HSE06 gives α-cristobalite GeO2 (space group P41212) (+2.25% uniaxial strain along [100], other dimensions held) a computed band gap Eg of 5.52 eV. Experiment gives unstrained GeO2 (rutile, P42/mnm) a band gap of 4.68 eV (10 K, optical absorption).

SG4 gives ordered Hf0.5Ti0.5Si (space group Amm2) a computed band gap Eg of 0.00 eV.